Calculated properties

crystal; symmetry; case; functional; volume [Å³/atom]; expt.
Pd1 Se1; Fm-3m, #225; -; WC; 17.8; Pd1 Se1 (P42/mbc): volume = 19.50 Å³/atom (153 K, diffraction)
CdSbGaS4; I-4; -; PET-OMAD-S (machine-learned potential); 24.7; -
24R-SiC; R3m, #160; -; non-SCC DFTB (tight binding); 10.5; volume = 10.37 Å³/atom (24-layer polytype, diffraction)
Dy1 Fe4 Sb12; Im-3, #204; -; GGA-PBE; 22.6; -
A-La2O3; -; -1% uniaxial deformation along [0001]; GGA-PBE; 16.5; unstrained La2O3 (Ia-3): volume = 18.62 Å³/atom (diffraction)
zinc-blende AlAs; F-43m; +2.25% biaxial strain in the (001) plane; PBEsol+D3; 23.1; unstrained AlAs (F-43m): volume = 22.67 Å³/atom (diffraction)
Rh2 Sn1 V1; I4/mmm, #139; under biaxial strain of -0.5% in the (001) plane; GGA-PBEsol; 14.7; unstrained Rh2 Sn1 V1 (I4/mmm): volume = 15.04 Å³/atom (diffraction)
C1 N1 Ti2; Pmm2, #25; +1.6% uniaxial deformation along [010]; GFN1-xTB (tight binding); 10.3; -
Hf3 Se8 Sn1; P-3m1, #164; under biaxial strain of +0.8% in the (0001) plane; PBE+D3(BJ); 25.1; -
Al8 Eu1 Sr1; Cmmm, #65; under biaxial strain of -3% in the (001) plane; PET-OMat-S (machine-learned potential); 21.0; -
S4 V1 W1; P-6m2, #187; under biaxial strain of -1% in the (0001) plane; PBE+D3(BJ); 16.6; -
Re3B; Cmcm; -0.75% biaxial strain in the (001) plane; CHGNet 0.3.0 (machine-learned potential); 12.6; unstrained Re3B (Cmcm): volume = 12.21 Å³/atom (diffraction)